r²SCAN+rVV10 gives U2CoSb4 in P-4m2 a magnetic moment per atom of 0.00 μB/atom. When UCo0.5Sb2 (alloy, P4/nmm) is measured, the saturation moment per atom is 0.3171 μB (1.9 K, spontaneous magnetization along the easy axis). GGA-PBE gives Sb2O3 in Pmn21 an E_f of -1.28 eV atom⁻¹. When Sb4O6 (phase not stated) is measured, the formation enthalpy is -344 kcal/mol, or -1.49 eV/atom (298 K). GGA-PBEsol predicts that K2Co(CO3)2 in C2/m has a magnetic moment per atom of 0.00 μB/atom. r²SCAN gives La2NiFeO6 in P2_1/c a largest site-resolved magnetic moment of 3.28 Bohr magnetons, a spontaneous magnetization of 0.00 T and an energy of the lowest non-ferromagnetic order relative to the ferromagnetic state of -13 meV per magnetic atom.